formula & space group & functional & remark & result & experiment \\
\hline
monoclinic Dy$_2$O$_3$ & - & HSE06 & 4f levels left out & calculated smallest direct gap 5.76 eV; calculated E$_g$ (with SOC) 5.53 eV & Dy2O3 (Ia-3): band gap = 5.0 eV \\
PbSbF$_7$ & P2$_1$ & HSE06 & - & calculated smallest direct gap 5.07 eV & - \\
KS$_9$ & C2 & HSE06 & - & calculated smallest direct gap 2.11 eV & - \\
PaHfO$_4$ & P2/c & HSE06 & - & calculated smallest direct gap 2.68 eV & - \\
AgBe2InSe4 & #82 & HSE06 & - & calculated smallest direct gap 2.07 eV; crystallographic density D$_x$ 5.31 g/cc; energy relative to competing phases 43 meV atom⁻¹ & - \\
ScTi$_2$VO$_6$ & R$\bar{3}$ & r2SCAN & - & calculated smallest direct gap 0.49 eV & - \\
scheelite-type LuVO$_4$ & I4$_1$/a & HSE06 & - & calculated smallest direct gap 4.18 eV & LuVO4 (I41/amd): band gap = 3.79 eV (normal-incidence reflectance maximum) \\
MgScReN$_4$ & P4$_1$22 & HSE06 & - & calculated smallest direct gap 2.71 eV; calculated E$_g$ (with SOC) 2.70 eV & - \\
Mg$_6$MnO$_8$ & Cmcm & HSE06 & - & calculated smallest direct gap 4.42 eV; crystallographic density D$_x$ 3.77 g/cc; energy relative to competing phases 24 meV atom⁻¹ & - \\
SiC & Aem2 & HSE06 & - & calculated smallest direct gap 3.23 eV; crystallographic density D$_x$ 3.12 g/cc; energy relative to competing phases 116 meV atom⁻¹ & SiC (3C, F-43m): smallest direct gap = 6.0 eV (298 K); SiC (moissanite (hexagonal), P63mc): density = 3.2 g/cm³ \\
SbPO$_4$ & P2$_1$/m & HSE06 & - & calculated smallest direct gap 5.82 eV & - \\
W$_3$Se$_5$S & Cmc2$_1$ & HSE06+D3 & - & calculated smallest direct gap 1.81 eV; calculated E$_g$ (with SOC) 1.11 eV; crystallographic density D$_x$ 9.71 g/cc; energy relative to competing phases 1 meV atom⁻¹ & - \\
Ru$_2$Ta$_3$O$_{10}$ & P4$_2$/mnm & r²SCANh & - & calculated smallest direct gap 1.08 eV; crystallographic density D$_x$ 8.90 g/cc; energy relative to competing phases 20 meV atom⁻¹ & - \\
LiScSe$_2$ & R$\bar{3}$m & HSE06 & - & calculated smallest direct gap 3.00 eV; calculated E$_g$ (with SOC) 1.81 eV & - \\
CsTlCaSi$_4$O$_{10}$ & P$\bar{1}$ & HSE06 & - & calculated smallest direct gap 5.27 eV & - \\
NaMo$_3$Se$_3$ & P6$_3$/m & HSEsol & - & calculated smallest direct gap 0.56 eV; crystallographic density D$_x$ 6.32 g/cc; energy relative to competing phases -40 meV atom⁻¹ & - \\